With DFT (PBE), we obtain for the (110) ordered TiSi0.5Ge0.5 surface (P2/m) (9.1 Å thin film) a theoretical band-gap energy of 0.0 eV.
Calculations on metallic silver with DFT (PBE) yield a Poisson's ratio ν_H in the Hill approximation of 0.363, a longitudinal sound velocity v_l (polycrystalline) of 3.561 km/s, a polycrystalline transverse sound velocity of 1.654 km/s and an elastic-constant Debye temperature T_D of 212.2 K. Measurements on Ag (Fm-3m) find a Poisson's ratio of 0.367 (isotropic), a longitudinal speed of sound of 3.65 km/s (isotropic), a transverse speed of sound of 1.61 km/s (polycrystal, 295 K) and a Debye temperature of 215 K (fcc, 298 K).